Simulation summary

formula; space group; system; method; remark; result; measured
TiTaC₂; P4/mmm, no. 123; -; r2SCAN; -; K0 305 GPa; -
TlAgCdTe₂; Pnma, no. 62; -; r2SCAN+rVV10; with spin-orbit coupling; energy relative to competing phases 33 meV atom⁻¹; -
(203) ThMo₂O₈ surface; P4/mcc, no. 124; -; r2SCAN; perhaps lowered by a distortion; specific surface energy 0.46 J/m²; -
Fe₂TcIn; Cmcm, no. 63; -; r2SCAN; the magnetic order is undecided; net magnetization 1.38 μ_B/atom; -
alpha-cristobalite GeO2; P41212; (100) surface; r2SCAN; -; specific surface energy 1.20 J/m²; -
TiGe₂O₆; C2, no. 5; -; r2SCAN; -; formation energy per atom -2.24 eV per atom; -
epsilon-Bi₂O₃; -; -; r2SCAN+rVV10; -; "G 29 GPa; E-modulus 69 GPa"; Bi2O3 (β (tetragonal)): Young's modulus = 90 GPa (490 nm film on fused quartz, (021) oriented, nanoindentation)
CaBe₂Al₂N₄; P-3m1, no. 164; -; r2SCAN; -; formation energy per atom -1.31 eV per atom; -
TlO(OH); P2₁/c, no. 14; -; r2SCAN+rVV10; -; formation energy per atom -0.94 eV per atom; -
(30-31) Na₃IrAu₂Sn₃ surface; P-62m, no. 189; -; r2SCAN; -; specific surface energy 0.68 J/m²; -
BiSbO₂S; P2₁/m, no. 11; -; G₀W₀@r2SCAN (with r2SCAN's spin-orbit coupling added); -; "theoretical minimum direct band gap (G0W0+SOC) 2.51 eV; theoretical minimum direct gap minus fundamental gap from G0W0 with spin-orbit coupling 0.32 eV"; -
B3 ZnO; -; -; r2SCAN's harmonic phonons, and in part a learned potential's expansion of a structure that it relaxed and DFT didn't; -; "band-gap ZPR with r2SCAN phonons -209 meV; ΔEg(300 K) vs. the clamped-nuclei gap (r²SCAN phonons) -281 meV; band gap temperature coefficient near 300 K (r2SCAN phonons) -0.398 meV/K"; -
BeGa2SiAs4; I-4; -; HSE06; -; "theoretical minimum direct band gap 1.82 eV; bandgap calculated with spin–orbit coupling (SOC) 1.57 eV; theoretical density 4.76 g cm⁻³; energy relative to competing phases 6 meV atom⁻¹"; -
(001) Ta₂O₅ surface; P4₂/mmc, no. 131; on: cation; r2SCAN; -; adsorption energy for NH₃ bound to a cationic metal or metalloid centre -1.18 eV; -
Ca4AlTaO8; P21/c; (001) surface; r2SCAN; -; specific surface energy 1.00 J/m²; -
ZnPd₃O₆; Cmmm, no. 65; -; r2SCAN; -; net magnetization 0.00 μ_B/atom; -
TiO(SO₄); Pnma, no. 62; -; r2SCAN; -; volume 12.2 A^3/atom; volume = 12.95 Å³/atom (298 K, diffraction)
Ag4Ru4O13; P2/c; (100) surface; r2SCAN; -; specific surface energy 0.72 J/m²; -
(10-11) NaMoN₂ surface; P6₃/mmc, no. 194; -; r2SCAN; -; workfunction 2.84 eV; -
Ca₂TiO₄; Pbca, no. 61; Mn atom occupying a Ti lattice site (Mn_Ti); r2SCAN, against HSE06's band edges; -; "EC − ED 3.23 eV; energy of the defect's acceptor level (E_VBM = 0) 3.35 eV"; -
Zn₂InAl₃Se₈; P-4, no. 81; -; r2SCAN+rVV10; -; "G 26 GPa; E-modulus 64 GPa"; -
Cd₂(NH₃)F₄; R-3m, no. 166; -; r2SCAN+rVV10; -; net magnetization 0.00 μ_B/atom; -
Hf4ON; P21/c; neutral N vacancy; r2SCAN; -; vacancy-induced change in total magnetic moment 0.00 Bohr magnetons; -
CaY2O4; Pnma; -; r2SCAN; -; formation energy per atom -3.64 eV per atom; -
AsSe₂; C2, no. 5; -; r2SCAN+rVV10; -; volume 26.5 A^3/atom; -
Y4Pt9Al24; Amm2; -; r2SCAN; -; "theoretical density 7.32 g cm⁻³; energy relative to competing phases 7 meV atom⁻¹; crystal binding energy relative to isolated atoms 5.15 eV per atom; total DOS at the Fermi energy 0.16 per eV per atom"; -
La₃Bi₅O₁₂; P1, no. 1; -; r2SCAN+U; -; "G 33 GPa; E-modulus 82 GPa"; -
Li₈TlPb₂BiO₁₂; C2, no. 5; -; r2SCAN; -; "energy of the self-trapped electron level below the conduction band edge 1.36 eV; stabilization energy due to electron self-trapping 0.22 eV"; -
B8 BaO; -; -; PBEsol; -; net magnetization 0.00 μ_B/atom; -
Ba₂ZrNbO₆; P-3, no. 147; -; HSE06; -; theoretical minimum direct band gap 1.98 eV; -
La₂Be₃₁Si₂; P-3, no. 147; -; r2SCAN; -; theoretical bandgap energy 0.00 eV; -
Li₂CdGeO₄; Pc, no. 7; -; SCAN; -; volume 11.8 A^3/atom; Li2CdGeO4 (Pmn21): volume = 11.65 Å³/atom (diffraction)